DFT results

Within HSE06, NaCdI3 (space group R-3) (+2% biaxial strain in the (0001) plane) is found to have a calculated minimum direct band gap of 3.242 eV and a direction-averaged hole mass mh (harmonic mean) of 1.551 mₑ.

Within revM06, C6H9FO4 (space group P212121) (at 2 GPa) is found to have a calculated minimum direct band gap of 8.016 eV.

Within HSE06, Mg3AsCl3 (space group Pm) is found to have a calculated minimum direct band gap of 2.352 eV and a direction-averaged hole mass mh (harmonic mean) of 0.528 mₑ.

Within EV93, C6H5BrN2 (space group P-1) (at 4 GPa) is found to have a calculated minimum direct band gap of 1.827 eV.

Within HSE06, Lu2ScAlO6 (space group C2/m) (+1.5% uniaxial strain along [010]) is found to have a calculated minimum direct band gap of 5.542 eV and a direction-averaged hole mass mh (harmonic mean) of 1.227 mₑ.

scheelite-type YVO4 (space group I41/a) (at 6 GPa) was studied in AM05, where its calculated minimum direct band gap equals 2.913 eV. When YVO4 (I41/amd) at ambient pressure is measured, the optical gap is 4.0 eV (approximate absorption edge).

Within TASK, Zn5SeTe4 (space group Cm) (+3% uniaxial strain along [001], other dimensions held) is found to have a calculated minimum direct band gap of 2.249 eV.

Within HSE06, Ba3CaPb2O8 (space group P-3m1) is found to have a calculated minimum direct band gap of 3.398 eV.

Within r2SCAN+rVV10, CdHfF6 (space group R-3) (at 6 GPa) is found to have a calculated minimum direct band gap of 6.690 eV.

Within B1WC, beta-InSe is found to have a calculated minimum direct band gap of 1.266 eV. Experimentally, InSe (P63/mmc) has a band gap of 1.27 eV (300 K, optical absorption).

C10H12O8 (space group P-1) (at 4.5 GPa) was studied in DSH, where its calculated minimum direct band gap equals 6.704 eV.

C8H12S4 (space group P-1) (at 0.5 GPa) was studied in DD-RSH-CAM, where its calculated minimum direct band gap equals 4.272 eV.

RbAuS2O8 (space group P-1) was studied in evGW0@PBEsol, where its calculated minimum direct band gap equals 5.288 eV.

C8H7BrO2 (space group P-1) (at 8 GPa) was studied in DSH, where its calculated minimum direct band gap equals 3.898 eV.

Within evGW@r2SCAN, Li2LaSbTe3S (space group Pm) is found to have a calculated minimum direct band gap of 2.250 eV.

In3Ga2P2As3 (space group Cm) was studied in B1WC, where its calculated minimum direct band gap equals 1.013 eV.

C10H14O4Ni (space group P-1) was studied in r2SCAN+rVV10+SOC, where its calculated minimum direct band gap equals 1.768 eV.

beta-Ga2Se3 (+0.5% uniaxial strain along [010]) was studied in HSE06, where its calculated minimum direct band gap equals 2.123 eV, its elastic strain energy equals 0.043 meV atom⁻¹ and its σ (uniaxial, tension positive) equals 0.218 GPa. In the lab, unstrained Ga2Se3 (β, Cc) shows a band gap of 1.98 eV (300 K, electrical).

Within PBEsol, BeCd4Se3Te2 (space group Imm2) (on the lattice of BeZn4Se3Te2) is found to have a calculated minimum direct band gap of 0.963 eV.

Pb2AlNbO6 (space group Fm-3m) (on the lattice of Ba2AlNbO6) was studied in PBEsol, where its calculated minimum direct band gap equals 2.618 eV.

Within WC, Ag2ZnGa2S5 (space group Cm) is found to have a calculated minimum direct band gap of 0.573 eV.

Within MS-PBEl, SiO2 (space group P21) is found to have a calculated minimum direct band gap of 6.221 eV. Experiment gives SiO2 (P42/mnm) an optical gap of 8.75 eV (single crystal, 290 K, optical absorption threshold).

Cs2LiAgBr2Cl2 (space group Pmm2) was studied in HSE06, where its calculated minimum direct band gap equals 4.606 eV and its median energy of optical excitations equals 10.32 eV.

Within SCAN0, CdSc2S4 (space group R-3m) is found to have a calculated minimum direct band gap of 4.415 eV. Measurements on CdSc2S4 (spinel, Fd-3m) find an optical gap of 2.3 eV (optical absorption).